{"formula": "hexagonal Y2O3", "sg": "P-3m1, No. 164", "case": "(11-20) surface plane, film 7.3 angstroms in thickness", "xc": "HSE06@PBE", "calculated minimum direct energy gap [eV]": 4.350, "experimental value": "bulk Y2O3 (bixbyite, Ia-3): band gap 5.5 eV"}
{"formula": "AlGaMgO4", "sg": "R3m, No. 160", "xc": "DFT (LDA)", "calculated minimum direct energy gap [eV]": 2.908}
{"formula": "CdO", "sg": "P42/mnm", "xc": "DFT-r2SCAN", "lattice parameter a [Å]": 6.089, "unit-cell edge length c [Å]": 3.663}
{"formula": "GeSb2Se4", "sg": "R-3m, No. 166", "case": "neutral Se vacancy (next to 3 Ge and 3 Se), 28-atom host supercell, chemical potentials taken from the elemental phases", "xc": "BLYP", "remark": "doubtful: it includes the strain energy of another functional's geometry", "formation energy [eV]": -0.40}